First-principles data

We ran r²SCAN+rVV10 on HfGeS₃ [Pnma] and found that its lowest optical vibration at Γ is 28 cm⁻¹ and its highest vibration at Γ, with the longitudinal shift is 346 cm⁻¹.
We ran r²SCAN+U on AlCrW₂O₈ [P2/c] and found that its energy of formation is -2.42 eV/atom.
We ran r²SCAN+rVV10 on ordered Mg₀.₅Cd₀.₅Te [P4̄m2] and found that its calculated Kane energy of the transition across the least direct gap is 7.83 eV.
When Co4Al3Ge [Pmmm] is calculated with r²SCAN, the energy of formation is -0.41 eV/atom.
We ran r²SCAN's bands fitted to HSE06's (with spin-orbit coupling) on K3SiTe3 [C2/m] and found that its band gap of the bands used, in HSE06 with spin-orbit coupling is 2.54 eV.
When Sc₂RuIn [Fm3̄m] (spin-orbit: if heavy) is calculated with r²SCAN, the logarithmic mean energy of the phonons that couple in r2SCAN, with any correction for spin-orbit coupling is 11.7 meV and the product of λ and the phonons' mean square energy in r2SCAN, with any correction for spin-orbit coupling is 96 meV².
We ran r²SCAN, without spin-orbit coupling, averaged at 300 K, over all directions on Bi₃W₂SbO₁₂ [P1] and found that its mean hole mass is 4.11 mₑ.
When PbCuAsO₄ [P1̄] is calculated with r²SCAN+U+rVV10, the bulk modulus is 41 GPa.
When 3R-AgGaO₂ (temperature: 300, mass of: Ga, mass: 39.6) is calculated with Boltzmann equation in r²SCAN, with Ga's mass set to 39.6, the mean lattice thermal conductivity at 300 K by the Boltzmann equation in r2SCAN, with one element's mass changed is 27.25 W/(m K), the lattice thermal conductivity in its best direction at 300 K by the Boltzmann equation in r2SCAN, with one element's mass changed is 32.08 W/(m K), the lattice thermal conductivity in its worst direction at 300 K by the Boltzmann equation in r2SCAN, with one element's mass changed is 24.83 W/(m K), the ratio of the best direction's lattice thermal conductivity to the worst's at 300 K by the Boltzmann equation in r2SCAN, with one element's mass changed is 1.29, the mean lattice thermal conductivity with one isotope of each element at 300 K by the Boltzmann equation in r2SCAN, with one element's mass changed is 27.59 W/(m K) and the mean width of the phonons, as a share of their frequency, at 300 K by the Boltzmann equation in r2SCAN, with one element's mass changed is 1.33 %.
When diopside (CaMgSi₂O₆) is calculated with r²SCAN, the lattice thermal conductivity along a at 300 K by the Boltzmann equation in r2SCAN is 6.82 W/(m K), the lattice thermal conductivity along b at 300 K by the Boltzmann equation in r2SCAN is 5.95 W/(m K), the lattice thermal conductivity along c at 300 K by the Boltzmann equation in r2SCAN is 10.27 W/(m K), the free path beyond which half of the heat is carried at 300 K by the Boltzmann equation in r2SCAN is 22.6 nm, the mean lattice thermal conductivity with one isotope of each element at 300 K by the Boltzmann equation in r2SCAN is 7.82 W/(m K) and the share of the heat-carrying phonons' scattering that is by four-phonon collisions at 300 K by the Boltzmann equation in r2SCAN is 8.2 %. In the lab, it shows a thermal conductivity of 4.27 W/(m K) (diopside, polycrystal, 293 K, natural aggregate, density 3.24 g/cm3) and a thermal conductivity of 6.65 W/(m K) (300 K).
When the Dy₂CO (111̄) surface [C2/c] is calculated with r²SCAN, the surface energy is 1.37 J/m2.
When the MgHgSn₂P₄ (211) surface [I4̄] is calculated with r²SCAN+rVV10, the surface energy is 0.80 J/m2.
We ran r²SCAN on BaAg₂GeS₄ [I4̄2m] and found that its net moment is 0.00 μB/atom.
We ran Boltzmann equation in the hybrid HSE06, with Zn's mass set to 200.6 on stannite CuZn₂InS₄ [I4̄2m] (temperature: 300, mass of: Zn, mass: 200.6) and found that its mean lattice thermal conductivity at 300 K by the Boltzmann equation in HSE06, with one element's mass changed is 11.31 W/(m K), its lattice thermal conductivity in its best direction at 300 K by the Boltzmann equation in HSE06, with one element's mass changed is 11.49 W/(m K), its lattice thermal conductivity in its worst direction at 300 K by the Boltzmann equation in HSE06, with one element's mass changed is 10.93 W/(m K), its ratio of the best direction's lattice thermal conductivity to the worst's at 300 K by the Boltzmann equation in HSE06, with one element's mass changed is 1.05, its mean lattice thermal conductivity with one isotope of each element at 300 K by the Boltzmann equation in HSE06, with one element's mass changed is 11.88 W/(m K) and its mean width of the phonons, as a share of their frequency, at 300 K by the Boltzmann equation in HSE06, with one element's mass changed is 1.50 %.
When the La₂BiO₂ (102) surface [I4/mmm] is calculated with r²SCAN, the surface energy is 0.72 J/m2.
When Cd₃O₂S [Cc] is calculated with HSE, the calculated least direct gap is 1.14 eV.